Calculations on SnPtAlLi (F-43m) with GGA-PBEsol yield a lowest ω_opt(Γ) (< 0 if imaginary) of 118.5 cm-1.

Calculations on ZrGeTe4 (Cmc2_1) (-3.6% uniaxial strain along [001]) with r²SCAN+D3(BJ) yield a maximum distance from Ge to its first-shell neighbors of 2.827 Å and a mean transverse strain ε_trans of 1.144 %.

Calculations on ScLiBa2O4 (P4/mmm) with GGA-PBEsol yield a me* of 0.50 m0.

Calculations on W6Nb (Fmmm) with LAK (remark: doubtful: the k-mesh, or the interpolation on it, may be too coarse) yield an average DOS within approximately ±0.2 eV of the Fermi level of 0.347 states/eV per atom.

Calculations on NiCo3Fe4 (Im-3m) with GGA-PBE yield an atomic volume of 11.5 A^3/atom.

With GGA-PBE, we obtain for ordered Mg0.5Zn0.5O (Cm) a calculated band gap of 2.04 eV. In experiments on Mg0.5Zn0.5O (alloy), the band gap is 4.5 eV (film).

With rev-vdW-DF2, we obtain for Sn2K2PSb (P3m1) a ΘD (elastic) of 204.6 K.

Calculations on anatase TiO2 (I41/amd) (+4.5% shear strain between [110] and [001]) with PET-MAD-S 1.6 (machine-learned potential) yield a strain energy Es of 2.808 meV/atom and a shear stress component of 1.901 GPa.

With GGA-PBE, we obtain for Cd4SSeTe2 (Pm) (at 1 GPa) a maximum distance from Cd to its first-shell neighbors of 2.846 Å and a relative volume variation of -2.315 %.

With SevenNet-l3i5 (machine-learned potential), we obtain for Ru2AsSi (Fm-3m) an atomic volume of 13.5 A^3/atom.

Calculations on a sheet of MoSSe with DFT-LDA (remark: doubtful) yield a conduction band minimum below the vacuum level of 3.77 eV.

Calculations on 2H-Ge with GGA-PBEsol yield an atomic volume of 22.8 A^3/atom. In the lab, Ge (Fd-3m) shows a volume of 22.63 Å³/atom (298 K, diffraction).

Calculations on NiPtCo2Ge8 (C2/m) (+0.8% biaxial strain in the (001) plane) with r²SCAN yield an atomic volume of 15.7 A^3/atom.

Calculations on AgNa3O2 (R-3m) with HSE06+D3(BJ) yield a calculated band gap of 2.61 eV.

Calculations on Co3FeB4 (Pm) with GGA-PBE yield a unit-cell parameter a of 3.941 Å, a b of 3.034 Å, a length of lattice vector c of 5.212 Å, a density ρ of 7.350 g/cm³, an average nearest-neighbor distance ⟨dNN⟩ of 1.961 Å and a lattice angle β of the conventional cell of 90.32 °.

With PBE+D3(BJ), we obtain for CdHgS2 (P-4m2) (+6.75% shear strain between [110] and [001]) a lowest ω_opt(Γ) (< 0 if imaginary) of 30.60 cm-1.